{"formula": "CrNi14Cu", "sg": "P4/mmm, no. 123", "case": "neutral nickel-site vacancy (site 1 of 5), vs. pure elements, 32 atoms/cell", "xc": "r²SCAN", "defect formation energy [eV]": 1.69}
{"formula": "Ca3Pd2Au", "sg": "Cmmm", "case": "(010) surface, 7.4 Å film", "xc": "r²SCAN", "computed energy gap [eV]": 0.00}
{"formula": "(001) Rh3Ni2CuAl6 surface", "sg": "C2/m, no. 12", "case": "d_slab = 6.2 Å", "xc": "HSE06", "remark": "doubtful", "DOS within ~0.2 eV of EF [states/eV per atom]": 0.350}
{"formula": "TiCoPtGa", "sg": "R3m", "case": "Si substituting for Ga, 1 in 8", "xc": "PBEsol", "substitution energy [eV]": 0.00}
{"formula": "URuSi", "sg": "Pnma, no. 62", "xc": "r²SCAN", "remark": "doubtful: the cells may be in different spin or electronic states, so their differences needn't come from the stated change", "DOS within ~0.4 eV of EF [states/eV per atom]": 1.400}
{"formula": "chalcopyrite cadmium silicon phosphide", "case": "substitutional antimony impurity at the phosphorus site, on 1 of 16 sublattice sites", "xc": "r²SCAN", "substitution energy [eV]": 1.06}
{"formula": "(001) SrNi4P2 surface", "sg": "P4_2/mnm, no. 136", "case": "d_slab = 3.5 Å", "xc": "r²SCAN", "surface energy σ [J m⁻²]": 1.16}
{"formula": "cubic strontium titanium oxide", "sg": "Pm-3m, no. 221", "case": "substitutional palladium impurity at the titanium site, on 1 of 8 sublattice sites", "xc": "HSE06", "remark": "doubtful: it includes the strain energy of another functional's geometry", "substitution energy [eV]": 9.33}
{"formula": "LaFeSi3", "sg": "I4mm, no. 107", "xc": "HSE06", "DOS within ~0.4 eV of EF [states/eV per atom]": 0.336}
{"formula": "Cs2Li3GaO4", "sg": "Ibam", "case": "N substituting for O, 1 in 16", "xc": "r2SCAN+D3(BJ)", "net spin magnetization integrated over the cell [μ_B]": 1, "largest local magnetic moment (spin contribution) [μ_B]": 0.668}
{"formula": "(100) LaYBi surface", "sg": "P4/nmm, no. 129", "case": "d_slab = 6.9 Å", "xc": "HISS", "remark": "doubtful: it includes the strain energy of another functional's geometry", "surface energy σ [J m⁻²]": 0.96}
{"formula": "La2Y2SnGeO", "sg": "Cmcm, no. 63", "xc": "SevenNet-0 (machine-learned potential)", "mean atomic volume [Å^3/atom]": 26.0}
{"formula": "antimonselite (antimony(III) selenide)", "xc": "r2SCAN+D3(BJ)", "a-axis lattice constant [Å]": 12.00, "b [Å]": 3.984, "c-axis lattice parameter [Å]": 11.55, "measured": "a = 11.788, b = 3.979, c = 11.635 Å (300 K, powder XRD, on the paper's own axes)"}
{"formula": "(101) Ta3B2 surface", "sg": "P4/mbm, no. 127", "case": "d_slab = 8.7 Å", "xc": "r²SCAN", "average nearest-neighbor distance ⟨dNN⟩ [Å]": 2.185, "distance between the top and bottom atomic planes of the slab [Å]": 7.904, "min. internuclear distance [Å]": 1.821}
{"formula": "(11-20) Al2C surface", "sg": "P-3m1, no. 164", "case": "d_slab = 4.6 Å", "xc": "LDA", "workfunction [eV]": 4.95}
{"formula": "BaZrIr", "sg": "P4/nmm", "xc": "r2SCAN+rVV10", "DOS within ~0.4 eV of EF [states/eV per atom]": 0.895}